Cr5Ir (#123) (under biaxial strain of +3% in the (001) plane) was studied in OFR2 (remark: doubtful), where its total magnetic moment per atom equals 0.4 μB per atom. BaAl2ZrO6 (#155) was studied in hybrid DFT (HSE06), where its crystallographic density Dx equals 5.836 g/cm3, its average nearest-neighbour interatomic distance equals 1.990 Å, its lattice parameter along the a axis equals 5.332 Å, its unit-cell parameter c equals 13.12 Å and its ⟨dNN⟩ (Zr site, 3-fold coordination) equals 2.056 Å. CSi7 (P-4m2) (-3% uniaxial strain along [110]) was studied in GFN1-xTB (tight binding), where its volume equals 19 Å3/atom. Within DFT-PBEsol, Ag2GeS3 (#9) is found to have a shortest Ag–X distance (X in the first shell) of 2.464 Å and a longest Ag bond length in the first coordination shell of 2.547 Å. Within DFT (r2SCAN), Rb2CuPo2 (#72) (under biaxial strain of +1% in the (001) plane) is found to have a longest Po bond length in the first coordination shell of 2.715 Å and a lattice strain perpendicular to the (001) planes of -0.543 %. Within hybrid DFT (HSE06), CaCuO2 (#65) (+1% [001] uniaxial strain) is found to have an E(ε) − E(0) of 0.724 meV per atom and a stress along the uniaxial loading direction (positive for tension) of 1.924 GPa. Mn2Au3 (I4/mmm) (+1% biaxial strain in the (001) plane) was studied in DFT (LDA), where its density of electronic states g(E) within roughly 0.2 eV on either side of the Fermi level equals 0.496 states/eV per atom, its spin polarisation of the electronic states near the Fermi level equals -33.41 %, its highest spin moment of any atom equals 3.580 μ_B, its E(ε) − E(0) equals 1.381 meV per atom and its average in-plane normal stress (+ tensile, − compressive) equals 1.611 GPa. TaW5Mo (#42) (under biaxial strain of -3% in the (001) plane) was studied in DFT (r2SCAN) (remark: doubtful), where its E(ε) − E(0) equals 50.33 meV per atom. SrIn2SnO6 (#148) was studied in DFT (r2SCAN), where its average electron effective mass equals 0.34 m_0. C9H4BrN3S2 (#14) was studied in mTASK, where its calculated energy gap equals 2.1 eV. Within hybrid DFT (HSE06), Mn3WO6 (R-3) (remark: not the ground state) is found to have a highest spin moment of any atom of 4.138 μ_B and a median photon energy hν for optical transitions of 7.304 eV. In experiments on Mn3WO6 (Ni3TeO6-type, R3), the ordered moment is 4.4 μB (for Mn, 5 K, neutron powder diffraction). CrSb2Se6 (#146) was studied in DFT (r2SCAN), where its density of electronic states g(E) within roughly 0.2 eV on either side of the Fermi level equals 0.318 states/eV per atom, its spin polarisation of the electronic states near the Fermi level equals -2.55 % and its highest spin moment of any atom equals 2.945 μ_B.